formula & space group & case & measured & theory & remark & theoretical bandgap [eV] \\
\hline
marcasite-type RuP2 & - & based on the r2SCAN crystal structure & band gap 1.0 eV (powder, 300 K, handbook value) & HISS & - & 1.33 \\
RbTbSe2 & R-3m & on the r2SCAN+rVV10 structure & - & CAM-B3LYP & 4f levels left out & 5.37 \\
ordered chalcopyrite ZnSnP2 & - & - & band gap 1.45 eV (chalcopyrite) & optB88-vdW & - & 0.59 \\
Eu3In2P4 & Pnnm & on the r2SCAN+rVV10 structure & band gap 0.45 eV (orthorhombic, 298 K) & HISS & - & 0.59 \\
ZnTe & F-43m & on the r2SCAN+rVV10 structure & band gap 2.26 eV (bulk) & PBEsol with ACBN0's U's & - & 2.24 \\
MgAl2O4 spinel & Fd-3m & - & - & optB86b-vdW & - & 5.34 \\
Fe2B2O5 & P-1 & - & band gap 3.6 eV (absorption edge from diffuse reflectance) & r2SCAN0 & - & 4.59 \\
zero-dimensional perovskite Cs4PbBr6 & #167 & - & optical gap 3.6 eV (powder, 295 K, diffuse reflectance) & r2SCAN0 & - & 5.70 \\
alpha-TeO2 & - & based on the r2SCAN crystal structure & band gap 3.58 eV (powder, 295 K, diffuse reflectance) & G0W0 from r2SCAN, plus r2SCAN's shift by spin-orbit coupling & - & 4.50 \\
spinel Tm2CdS4 & - & - & optical gap 2.4 eV (spinel, approximate, optical absorption) & r2SCAN+rVV10 & 4f levels left out & 1.58 \\
Th3N4 & #166 & - & band gap 1.7 eV & LAK & - & 2.03 \\
EuSe2 & #140 & - & - & r2SCAN+rVV10 & - & 0.00 \\
orthorhombic SiSe2 & - & based on the r²SCAN-rVV10 crystal structure & SiSe2 (phase not stated): band gap 2.4 eV & QSGW & - & 4.05 \\
CsSmCdSe3 & #63 & based on the r²SCAN-rVV10 crystal structure & band gap 2.45 eV (single crystal, (001) face) & CAM-B3LYP & 4f levels left out & 5.62 \\
NaYbP2S6 & P-1 & - & - & DFT-LDA & - & 0.00 \\
1T-ZrS2 & #164 & based on the r²SCAN-rVV10 crystal structure & band gap 1.68 eV (1T) & PBE0 & - & 2.35 \\